I₁₃P₃Rb₂Zn₁₀ (Cm, no. 8) / r2SCAN+rVV10 / net magnetization: 0.00 μB per atom
Sn4Bi3 (R-3m), no spin / r2SCAN+rVV10 / ΔHf: 0.08 eV atom⁻¹
CoHf₃Ta₃Te₂ (P6̄2m, no. 189) / r2SCAN+rVV10 / crystallographic density Dx: 13.64 g/cm³ / decomposition energy (negative if stable): 138 meV/atom / cohesive energy per atom: 6.44 eV atom⁻¹ / DOS at the Fermi level: 0.76 per eV per atom
rock salt GaN / r2SCAN+rVV10 / conduction-band density of states effective mass: 0.54 m0 / effective electron mass mn* in the direction of lowest mass: 0.25 m0 / largest principal value of the conduction-band effective mass tensor: 0.25 m0 / vertical energy gap from the conduction band edge to the next band up: 5.00 eV / hole density-of-states effective mass: 5.76 m0 / minimum eigenvalue of the hole effective-mass tensor: 0.62 m0; vs observed: GaN (phase not stated): hole mass 0.6 m_e (4 K); GaN (wurtzite, P63mc): electron mass 0.2 m_e (at band edge)
Ag₂CuY₂ (I4/mmm, no. 139) / r²SCAN / net magnetization: 0.00 μB per atom
Ni₂P (Fm3̄m, no. 225) / GGA-PBEsol / atomic volume: 11.6 A^3/atom; vs observed: Ni2P (P-62m): volume 11.17 Å³/atom (diffraction)
Sc₂Se₃ (R3̄, no. 148) / r²SCAN / electronic dielectric constant: 8.31 / min. optical phonon freq.: 98 cm⁻¹ / highest phonon frequency at Γ with the non-analytical term correction: 313 cm⁻¹ / greatest of the three principal refractive indices: 2.92 / max. principal BEC of Sc: 7.14 e
CCl₂Nb₂Sn (P3̄m1, no. 164) / r2SCAN+rVV10 / atomic volume: 19.2 A^3/atom
Ba4In2N (Cmmm) / r²SCAN / atomic volume: 34.9 A^3/atom
Cd₅In₂Te₈ (I4̄m2, no. 119) / r2SCAN+rVV10 / theoretical smallest direct band-gap energy Eg,dir: 1.14 eV
Na3VS4 (I-43m) / HSE / theoretical energy band gap: 1.95 eV; vs observed: Na3VS4 (P-421c): optical gap 2.1 eV (roughly, at an unstated temperature, by diffuse reflectance, on a powder)
BaS₃Ta (P6₃/mmc, no. 194) / r²SCAN / ΔHf: -1.75 eV atom⁻¹
Ge₂Pt (Fm3̄m, no. 225) / r²SCAN / r2SCAN logarithmically averaged phonon energy ħω_log: 8.6 meV / λL (clean limit, r2SCAN): 41 nm / clean-limit coherence length (r2SCAN): 302 nm / superconducting gap variation over the Fermi surface (r2SCAN): 30 % / electron–phonon coupling constant times mean square phonon energy in r2SCAN: 114 meV²
FNTi (P4/nmm, no. 129) / r2SCAN+D4 / crystallographic density Dx: 3.91 g/cm³
NdTaO4 (Cmc21) / r2SCAN, of the electrons alone, at long wavelengths / refractive index: 2.152 / double refraction: 0.062
AcNiSn (I4₁md, no. 109) / r²SCAN / crystallographic density Dx: 8.52 g/cm³ / cohesive energy per atom: 4.39 eV atom⁻¹ / DOS at the Fermi level: 0.784 per eV per atom
CIn₇Nb₂ (P3̄m1, no. 164), wavelength: 633, thickness: 10 / PBEsol, for the best-conducting or the mean polarisation / energy of the lowest-lying plasmon mode for the most conducting or the mean polarization: 12.83 eV
NbRu₂Zn (Fm3̄m, no. 225) / r²SCAN / atomic volume: 14.5 A^3/atom
ZrCl2F (Cmcm) / r2SCAN+D4 / width of the transparency window above the lowest plasmon: 2.69 eV / bandwidth of hyperbolic dispersion: 2.20 eV / C*: 46 / lightness in CIE L*a*b* colour space: 63 / CIELAB a*: -10 / b*: 45
Al₄CuPt (P4/mmm, no. 123) / linear response in PBEsol / electron-phonon interaction constant λ: 0.33
monoclinic F₆KLuRb₂ / r²SCAN / theoretical smallest direct band-gap energy Eg,dir: 6.12 eV
zircon-type BO₄Ta / r²SCAN / electronic dielectric constant: 4.78 / min. optical phonon freq.: 162 cm⁻¹ / highest phonon frequency at Γ with the non-analytical term correction: 1164 cm⁻¹ / spectral width with ε′ < 0 between 770 and 1250 cm⁻¹: 93 cm⁻¹
CSbTh₃ (Cmcm, no. 63) / r²SCAN / bandwidth of hyperbolic dispersion: 0.00 eV / C*: 7 / lightness in CIE L*a*b* colour space: 76 / CIELAB a*: 3 / b*: 7 / smallest principal plasma frequency ħω_p: 2.16 eV
AsBrSi (P2₁/m, no. 11) / r²SCAN / electronic dielectric constant: 6.18